DFT results

Ga2Te5 [C2/m, no. 12] by r2SCAN+rVV10 => first moment of the normalized gallium partial phonon density of states 156 cm-1, first moment of the normalized tellurium partial phonon density of states 98 cm-1
Cu2HgSnTe4 [I-42m] by r2SCAN+rVV10 => first moment of the normalized copper partial phonon density of states 124 cm-1, first moment of the normalized mercury partial phonon density of states 61 cm-1, first moment of the normalized tin partial phonon density of states 127 cm-1, first moment of the normalized tellurium partial phonon density of states 114 cm-1
layered double perovskite La2CuSnO6 by DFT-r2SCAN => first moment of the normalized lanthanum partial phonon density of states 129 cm-1, first moment of the normalized copper partial phonon density of states 205 cm-1, first moment of the normalized tin partial phonon density of states 217 cm-1, first moment of the normalized oxygen partial phonon density of states 383 cm-1
K4Na2TeO6 [P21/c, no. 14] by DFT-r2SCAN => first moment of the normalized potassium partial phonon density of states 143 cm-1, first moment of the normalized sodium partial phonon density of states 208 cm-1, first moment of the normalized tellurium partial phonon density of states 242 cm-1, first moment of the normalized oxygen partial phonon density of states 388 cm-1
BiAlS2 [C2/c, no. 15] by DFT-r2SCAN => first moment of the normalized bismuth partial phonon density of states 56 cm-1, first moment of the normalized aluminum partial phonon density of states 280 cm-1, first moment of the normalized sulfur partial phonon density of states 258 cm-1
Mn(H2PO2)2 [R-3] by DFT-r2SCAN => first moment of the normalized manganese partial phonon density of states 183 cm-1, first moment of the normalized hydrogen partial phonon density of states 1382 cm-1, first moment of the normalized phosphorus partial phonon density of states 484 cm-1, first moment of the normalized oxygen partial phonon density of states 446 cm-1
Au3SnP7 [P21/m, no. 11] by DFT-r2SCAN => average phonon frequency 233 cm-1, Debye characteristic temperature from the first moment of the phonon spectrum 447 K, max. phononic bandgap width 29 cm-1, zero-point vibrational energy 43.4 meV per atom, constant-volume specific heat capacity at 298 K 0.259 J/g·K
Ag3AuSe2 [I4132] by DFT-r2SCAN => first moment of the normalized silver partial phonon density of states 71 cm-1, first moment of the normalized gold partial phonon density of states 72 cm-1, first moment of the normalized selenium partial phonon density of states 130 cm-1
GdY15O24 [C2, no. 5] by DFT-r2SCAN => first moment of the normalized gadolinium partial phonon density of states 147 cm-1, first moment of the normalized yttrium partial phonon density of states 199 cm-1, first moment of the normalized oxygen partial phonon density of states 400 cm-1
Heusler ScNi2Sn by DFT-r2SCAN => first moment of the normalized scandium partial phonon density of states 227 cm-1, first moment of the normalized nickel partial phonon density of states 127 cm-1, first moment of the normalized tin partial phonon density of states 139 cm-1
Rb2Ba3Cu2Sb2S10 [C2/m, no. 12] by r2SCAN+rVV10 => first moment of the normalized rubidium partial phonon density of states 70 cm-1, first moment of the normalized barium partial phonon density of states 80 cm-1, first moment of the normalized copper partial phonon density of states 117 cm-1, first moment of the normalized antimony partial phonon density of states 127 cm-1, first moment of the normalized sulfur partial phonon density of states 212 cm-1
K4GeO4 [P-1, no. 2] by DFT-r2SCAN => first moment of the normalized potassium partial phonon density of states 136 cm-1, first moment of the normalized germanium partial phonon density of states 283 cm-1, first moment of the normalized oxygen partial phonon density of states 375 cm-1
CrZrSbO6 [P42nm, no. 102] by r2SCAN+U => first moment of the normalized chromium partial phonon density of states 304 cm-1, first moment of the normalized zirconium partial phonon density of states 218 cm-1, first moment of the normalized antimony partial phonon density of states 239 cm-1, first moment of the normalized oxygen partial phonon density of states 465 cm-1
BaSn2S3 [P21/m] by r2SCAN+rVV10 => first moment of the normalized barium partial phonon density of states 84 cm-1, first moment of the normalized tin partial phonon density of states 101 cm-1, first moment of the normalized sulfur partial phonon density of states 201 cm-1
(H3O)NO3 [Pna21, no. 33] by r2SCAN+rVV10 => first moment of the normalized nitrogen partial phonon density of states 940 cm-1, first moment of the normalized hydrogen partial phonon density of states 1628 cm-1, first moment of the normalized oxygen partial phonon density of states 480 cm-1
Ba4Sn3O10 [I4/mmm, no. 139] by DFT-r2SCAN => first moment of the normalized barium partial phonon density of states 109 cm-1, first moment of the normalized tin partial phonon density of states 218 cm-1, first moment of the normalized oxygen partial phonon density of states 367 cm-1
KOH·4H2O [P21/c, no. 14] by r2SCAN+rVV10 => first moment of the normalized potassium partial phonon density of states 118 cm-1, first moment of the normalized oxygen partial phonon density of states 350 cm-1, first moment of the normalized hydrogen partial phonon density of states 1684 cm-1
C13H9CoNO5 [C2/c, no. 15] by r2SCAN+rVV10 => first moment of the normalized nitrogen partial phonon density of states 854 cm-1, first moment of the normalized hydrogen partial phonon density of states 1656 cm-1, first moment of the normalized cobalt partial phonon density of states 214 cm-1, first moment of the normalized carbon partial phonon density of states 870 cm-1, first moment of the normalized oxygen partial phonon density of states 505 cm-1
Sr2Cu2O5 [Pbam, no. 55] by DFT-r2SCAN => average phonon frequency 280 cm-1, Debye characteristic temperature from the first moment of the phonon spectrum 538 K, max. phononic bandgap width 0 cm-1, zero-point vibrational energy 52.1 meV per atom, constant-volume specific heat capacity at 298 K 0.494 J/g·K
botallackite (Cu2(OH)3Cl) by r2SCAN+rVV10 => first moment of the normalized copper partial phonon density of states 197 cm-1, first moment of the normalized oxygen partial phonon density of states 467 cm-1, first moment of the normalized hydrogen partial phonon density of states 1658 cm-1, first moment of the normalized chlorine partial phonon density of states 133 cm-1
Li2O2 [P-6m2, no. 187] by DFT-r2SCAN => first moment of the normalized lithium partial phonon density of states 405 cm-1, first moment of the normalized oxygen partial phonon density of states 397 cm-1
CaGa2As2 [P63/mmc] by DFT-r2SCAN => average phonon frequency 162 cm-1, Debye characteristic temperature from the first moment of the phonon spectrum 312 K, max. phononic bandgap width 22 cm-1, zero-point vibrational energy 30.2 meV per atom, constant-volume specific heat capacity at 298 K 0.357 J/g·K
MgP2 [Cmce, no. 64] by DFT-r2SCAN => first moment of the normalized magnesium partial phonon density of states 208 cm-1, first moment of the normalized phosphorus partial phonon density of states 278 cm-1
Sr2GaNbO6 [C2/m] by DFT-r2SCAN => first moment of the normalized strontium partial phonon density of states 128 cm-1, first moment of the normalized gallium partial phonon density of states 237 cm-1, first moment of the normalized niobium partial phonon density of states 269 cm-1, first moment of the normalized oxygen partial phonon density of states 407 cm-1
NH4V(NH3)O(PO4) [P21, no. 4] by r2SCAN+U+rVV10 => first moment of the normalized vanadium partial phonon density of states 341 cm-1, first moment of the normalized phosphorus partial phonon density of states 635 cm-1, first moment of the normalized oxygen partial phonon density of states 485 cm-1, first moment of the normalized nitrogen partial phonon density of states 619 cm-1, first moment of the normalized hydrogen partial phonon density of states 1746 cm-1
post-perovskite CaIrO3 by DFT-r2SCAN => average phonon frequency 353 cm-1, Debye characteristic temperature from the first moment of the phonon spectrum 677 K, max. phononic bandgap width 38 cm-1, zero-point vibrational energy 65.6 meV per atom, constant-volume specific heat capacity at 298 K 0.343 J/g·K [measured: Debye temperature = 433 K (polycrystal, calorimetric, Cp/T against T^2 below 14 K)]
SrN [C2/m] by DFT-r2SCAN => first moment of the normalized strontium partial phonon density of states 132 cm-1, first moment of the normalized nitrogen partial phonon density of states 385 cm-1
Y2CuAuO4 [P-6m2, no. 187] by DFT-r2SCAN => first moment of the normalized yttrium partial phonon density of states 177 cm-1, first moment of the normalized copper partial phonon density of states 160 cm-1, first moment of the normalized gold partial phonon density of states 86 cm-1, first moment of the normalized oxygen partial phonon density of states 434 cm-1
SrMnO2I [Cmcm] by r2SCAN+U => first moment of the normalized strontium partial phonon density of states 126 cm-1, first moment of the normalized manganese partial phonon density of states 269 cm-1, first moment of the normalized oxygen partial phonon density of states 426 cm-1, first moment of the normalized iodine partial phonon density of states 72 cm-1
CuRhAsO6 [P-31c, no. 163] by DFT-r2SCAN => average phonon frequency 391 cm-1, Debye characteristic temperature from the first moment of the phonon spectrum 750 K, max. phononic bandgap width 37 cm-1, zero-point vibrational energy 72.7 meV per atom, constant-volume specific heat capacity at 298 K 0.487 J/g·K
CsKNi(CN)4 [C2/c, no. 15] by DFT-r2SCAN => first moment of the normalized cesium partial phonon density of states 49 cm-1, first moment of the normalized potassium partial phonon density of states 109 cm-1, first moment of the normalized nickel partial phonon density of states 256 cm-1, first moment of the normalized carbon partial phonon density of states 704 cm-1, first moment of the normalized nitrogen partial phonon density of states 496 cm-1
Ba3BPS7 [Pnma] by r2SCAN+rVV10 => first moment of the normalized barium partial phonon density of states 81 cm-1, first moment of the normalized boron partial phonon density of states 629 cm-1, first moment of the normalized phosphorus partial phonon density of states 416 cm-1, first moment of the normalized sulfur partial phonon density of states 230 cm-1